GGA-PBEsol gives monoclinic calcium metaniobate (C2/m) (+1% biaxial strain in the (001) plane, other dimensions held) a lowest optical phonon at the zone centre (negative if imaginary) of 131.8 cm⁻¹, a mean electronic relative permittivity of 4.261 and a long-wavelength refractive index (mean over directions) of 2.064. In the lab, CaNb2O6 (fersmite, Pbcn) shows a refractive index of 2.07 (at 589 nm, least principal value, natural mineral, about 6 wt% rare-earth oxides and 2 wt% TiO2).
r²SCAN predicts that triclinic K3ZnF6 (P-1) (-3% biaxial strain in the (001) plane) has a volume of 15.9 Å³/atom.
TASK predicts that LiLuS2 (P-3m1) has a mean electron mass of 0.57 m_e.
PBEsol+U predicts that monoclinic AgCdAlTe3 (Cm) has a volume of 31.4 Å³/atom.
LAK gives BaB2HfO6 (R-3) a volume of 13.1 Å³/atom. Measurements on BaB2HfO6 (R3c) find a volume of 13.00 Å³/atom (295 K, diffraction).
HSE predicts that trigonal In4NAs3 (P3m1) (at 6 GPa) has a calculated band gap of 0.00 eV.
GGA-PBEsol predicts that cubic Cs2CuInCl6 (Fm-3m) has a lowest optical phonon at the zone centre (negative if imaginary) of 52.99 cm⁻¹.
PET-OMat-S (machine-learned potential) gives rhombohedral SbRuF6 (R-3) a volume of 16.2 Å³/atom.